{"compound": "ZnC", "space_group": "P-3m1", "method": "HSE06+D3(BJ)", "remark": "doubtful", "D(E) averaged from about 0.4 eV below to about 0.4 eV above EF [states/eV per atom]": 0.161}
{"compound": "ZrTa2MoGe2 (zirconium tantalum molybdenum germanide)", "space_group": "#42", "method": "r2SCAN", "D(E) averaged from about 0.4 eV below to about 0.4 eV above EF [states/eV per atom]": 0.656}
{"compound": "TiIr4Al5 intermetallic", "space_group": "#123", "method": "r2SCAN-L", "remark": "doubtful: it includes the strain energy of another functional's geometry", "ΔHf [eV per atom]": -0.9}
{"compound": "AgNiO2 (silver nickel oxide)", "system": "slab cut parallel to the (001) plane, approximately 7 Å thick, indexed in the unit cell of the ordered structure", "method": "PBEsol", "lattice parameter a [angstrom]": 2.886, "lattice parameter b [angstrom]": 6.413, "mean nearest-neighbour (NN) spacing [angstrom]": 1.911, "thickness d from the bottommost to the topmost atom [angstrom]": 5.759}
{"compound": "Mg15CuSi8 (magnesium copper silicide)", "space_group": "#8", "method": "PBEsol", "D(E) averaged from about 0.4 eV below to about 0.4 eV above EF [states/eV per atom]": 0.257}
{"compound": "MoWPt2 intermetallic", "space_group": "#12", "method": "AM05", "calculated bandgap [eV]": 0.0}
{"compound": "YNbSi", "space_group": "P4/nmm", "system": "Sc substituting for Nb, 1 in 8", "method": "r2SCAN", "D(E) averaged from about 0.4 eV below to about 0.4 eV above EF [states/eV per atom]": 0.742}
{"compound": "TaNbSn intermetallic", "space_group": "#107", "system": "(100) facet, slab thickness = 5.3 Å", "method": "PBEsol", "surface energy γ [J/m²]": 2.4}
{"compound": "Cd4ZnSSe4", "space_group": "#160", "method": "PBEsol", "ΔHf [eV per atom]": -0.6}
{"compound": "Fe2PtNiN", "space_group": "P4/mmm", "system": "Co substituting for Ni, 1 in 6", "method": "HSE06", "M_tot per cell [μ_B]": 41.27, "highest spin magnetic moment among all atomic sites [μ_B]": 3.244}
{"compound": "Sc2TiRh5B2 (scandium titanium rhodium boride)", "space_group": "#127", "system": "point defect P_B, site fraction 1/8", "method": "r2SCAN", "substitution energy [eV]": -0.2}
{"compound": "Rh3Sn intermetallic", "space_group": "#139", "system": "(100) facet, slab thickness = 5.9 Å", "method": "PBEsol", "surface energy γ [J/m²]": 2.0}
{"compound": "Ga5AlNP5", "space_group": "#6", "method": "r2SCAN", "lattice parameter a [angstrom]": 5.262, "lattice parameter b [angstrom]": 3.753, "c-axis length [angstrom]": 11.31}
{"compound": "Zr3Zn4In2 intermetallic", "space_group": "#12", "method": "mBEEF", "calculated bandgap [eV]": 0.0}
{"compound": "Hf3ZrMn2 intermetallic", "space_group": "#123", "method": "PBEsol", "lattice parameter a [angstrom]": 3.151, "c-axis length [angstrom]": 10.50}
{"compound": "Si4C", "space_group": "Imm2", "system": "neutral Si vacancy (site 3 of 5), 30-atom cell, C-rich", "method": "LDA", "remark": "doubtful: it includes the strain energy of another functional's geometry", "formation energy E_f [eV]": 1.6}
{"compound": "CaRuO3 (calcium ruthenium oxide)", "space_group": "#62", "experiment": "volume = 11.29 Å³/atom (diffraction)", "method": "MACE-MPA-0 (machine-learned potential)", "cell volume per atom [Å3/atom]": 12}
{"compound": "Zr5RuFe4 intermetallic", "space_group": "#123", "system": "(101) facet, slab thickness = 12.4 Å", "method": "PBEsol", "E_vac − EF [eV]": 3.9}
{"compound": "Pt3S3TeSe2", "space_group": "Cm", "method": "HSE06+D3(BJ)", "D(E) averaged from about 0.4 eV below to about 0.4 eV above EF [states/eV per atom]": 0.140, "mixing enthalpy with respect to Cm PtSSe and Cm PtSTe [meV/atom]": -4.059}
{"compound": "Pb3Sn2S3Se2", "space_group": "#8", "system": "neutral point defect v_Se (next to 6 Pb), vs. pure elements, 30 atoms/cell", "method": "HSE06", "formation energy E_f [eV]": 2.1}
{"compound": "ScPd7Ge2 (scandium palladium germanide)", "space_group": "#139", "system": "(100) facet, slab thickness = 4.0 Å", "method": "HSE06", "remark": "doubtful", "D(E) averaged from about 0.2 eV below to about 0.2 eV above EF [states/eV per atom]": 0.324}
{"compound": "ScAl5N6", "space_group": "P31m", "system": "neutral Al vacancy (site 1 of 2), 36-atom cell", "method": "PBEsol", "M_tot per cell [μ_B]": 3, "highest spin magnetic moment among all atomic sites [μ_B]": 0.529}
{"compound": "In4AlP3As2", "space_group": "#44", "system": "neutral point defect v_P (next to 2 Al and 2 In), vs. pure elements, 30 atoms/cell", "method": "PBEsol", "remark": "doubtful: it relaxed to a cell whose proportions differ from the given one's by over 8%", "formation energy E_f [eV]": 3.1}
{"compound": "Hf2NbVN4", "space_group": "Cm", "system": "(010) surface, 7.8 Å film", "method": "r2SCAN", "E_vac − EF [eV]": 3.5}
{"compound": "InGa2Al2P5", "space_group": "Cm", "method": "MACE-MPA-0 (machine-learned potential)", "cell volume per atom [Å3/atom]": 22}
{"compound": "Tl4NiPtBr8 (thallium nickel platinum bromide)", "space_group": "#139", "method": "PBEsol", "mixing enthalpy with respect to P4/mmm Tl2PtBr4 and P4/mmm Tl2NiBr4 [meV/atom]": -0.651}
{"compound": "Mg3Zn2In", "space_group": "P4/mmm", "system": "(110) surface, 6.9 Å film", "method": "PBEsol+D3", "remark": "doubtful: it includes the strain energy of another functional's geometry", "surface energy γ [J/m²]": 1.1}
{"compound": "EuHBr", "space_group": "#129", "system": "(100) facet, slab thickness = 8.1 Å", "method": "PBEsol", "slab thickness d between the centres of the outermost atoms [angstrom]": 6.422, "minimum distance between any two atoms [angstrom]": 2.328}
{"compound": "cubic double perovskite Sr2AlNbO6", "system": "point defect In_Sr, site fraction 1/8", "method": "r2SCAN", "lattice parameter a [angstrom]": 7.782, "avg. dopant–NN distance (12 neighbors) [angstrom]": 2.759, "relative change in volume per atom [%]": -0.189}
{"compound": "MgAg2GeTe4", "space_group": "#121", "system": "neutral point defect Mg_Ag, vs. pure elements, 32 atoms/cell", "method": "HSE06", "remark": "doubtful: it includes the strain energy of another functional's geometry", "formation energy E_f [eV]": -0.9}
{"compound": "BaOsF6 (barium osmium fluoride)", "space_group": "#166", "system": "(11-20) facet, slab thickness = 11.3 Å", "method": "HISS", "magnetic moment per atom [μ_B/atom]": 0.2}
{"compound": "BiAsS3", "space_group": "#62", "system": "(001) facet, slab thickness = 19.5 Å", "method": "PBEsol", "ionization potential (IP) [eV]": 5.4}